DFT results

orthorhombic BaSrZr2O6 in Pmm2, No. 25 | PBEsol (remark: without LO-TO splitting) | highest zone-center phonon frequency: 750 cm-1
LaTa3O9 in C2/m, +2% uniaxial strain along [010] | PBEsol | volume: 14.1 Å³/atom; vs observed: unstrained LaTa3O9 (Pnma): volume = 12.11 Å³/atom (diffraction)
tetragonal Cs2BrI in P4/mmm, No. 123 | PET-OMAD-S (machine-learned potential) | elastic constant C44: 2.44 GPa
LaYAl2O6 in P-3m1 | r2SCAN | mean electron effective mass: 0.41 m_e
Co3Ni4Si4 in P3m1 | LDA | density of states within about 0.4 eV of the Fermi level: 0.709 states/eV per atom
monoclinic NaLiTaNbO6 in C2, No. 5, under uniaxial strain of -1.5% in the [001] direction | PBE (remark: doubtful) | mean electron effective mass: 3.07 m_e
MoReS2Se2, sheet, +1.6% biaxial strain in its plane | PBE | density of states within about 0.2 eV of the Fermi level: 0.588 states/eV per atom | energy relative to the unstrained cell: 4.400 meV/atom | mean in-plane stress, positive in tension: 1.274 N/m
Li2NbBiO6 in R3, -2.4% uniaxial strain along [1-100], other dimensions held | PBEsol (remark: doubtful) | hole mass (harmonic mean over directions): 1.686 m_e
monoclinic Si2Ge2C in Cm, No. 8 | PBE (remark: doubtful: the result may have an error that comes from the set-up or the analysis) | mean distance from the Si site to its first shell of neighbours: 2.245 Å
monoclinic K2Mn2O3 in P21/c, No. 14, (100) biaxial strain, ε = -1.5% | PET-OMat-S (machine-learned potential) | volume: 16.8 Å³/atom
TiVMoC2 in R3m | PET-OMAD-S (machine-learned potential) | bulk modulus: 229 GPa
SiO2 in P6222 | vdW-DF-cx | calculated band gap: 5.58 eV; vs observed: SiO2 (amorphous, fused silica): band gap = 9.0 eV (298 K)